Relaxed structures from a DFT study of Sb on Zr's site in ZrO2 (P42/nmc)

They can include metastable forms and reference structures, such as a clean host or a free molecule. Learned potentials proposed many of the starting structures, and made any amorphous part.

A periodic cell (O40SbZr19, charge +1), relaxed in r2SCAN with forces of up to 0.17 eV/Å left:
60
Lattice="3.6008 7.2017 -5.2272 3.6008 7.2017 5.2272 7.2017 -3.6008 -5.2272" pbc="T T T"
O 9.935 2.789 -8.103
O 8.079 4.467 -7.581
Zr 6.296 4.495 -6.559
Zr 9.89 4.484 -6.508
O 6.296 2.733 -5.479
O 9.913 2.666 -5.479
O 6.291 6.276 -5.525
O 9.916 6.307 -5.47
O 13.472 9.931 -5.49
O 8.042 0.903 -4.984
O 4.402 4.479 -4.992
O 8.165 4.494 -4.984
O 11.787 8.076 -4.966
O 8.077 8.099 -4.926
Zr 8.113 -0.885 -3.932
Zr 4.514 2.705 -3.912
Zr 8.104 2.699 -3.921
Zr 4.51 6.267 -3.944
Zr 8.094 6.281 -3.931
Zr 11.665 6.302 -3.898
Zr 8.097 9.933 -3.944
Zr 11.704 9.9 -3.922
O 6.334 -1.013 -2.854
O 9.903 2.635 -2.868
O 2.697 2.665 -2.92
O 6.304 2.763 -2.868
O 6.303 6.182 -2.927
O 9.873 6.413 -2.853
O 9.873 9.811 -2.875
O 6.303 10.016 -2.925
O 8.06 0.909 -2.365
O 4.48 4.489 -2.373
O 8.15 4.49 -2.364
O 11.732 8.135 -2.354
O 8.128 11.713 -2.373
O 4.537 0.883 -2.326
O 4.652 8.098 -2.28
O 7.956 8.101 -2.28
Zr 6.317 4.471 -1.35
Zr 6.291 11.733 -1.351
Zr 2.703 0.899 -1.317
Zr 6.309 0.886 -1.275
Zr 2.712 4.505 -1.331
Zr 9.901 4.513 -1.276
Sb 6.304 8.098 -1.257
Zr 9.92 8.117 -1.282
O 2.717 2.723 -0.297
O 6.339 2.67 -0.263
O 6.304 6.398 -0.338
O 6.301 9.801 -0.338
O 9.894 6.294 -0.243
O 4.602 4.518 0.235
O 0.928 0.899 0.301
O 8.022 4.524 0.262
O 4.466 8.099 0.292
O 8.139 8.102 0.292
Zr 4.492 6.292 1.315
Zr 8.142 6.297 1.329
O 6.309 6.333 2.307
O 4.471 8.117 2.901
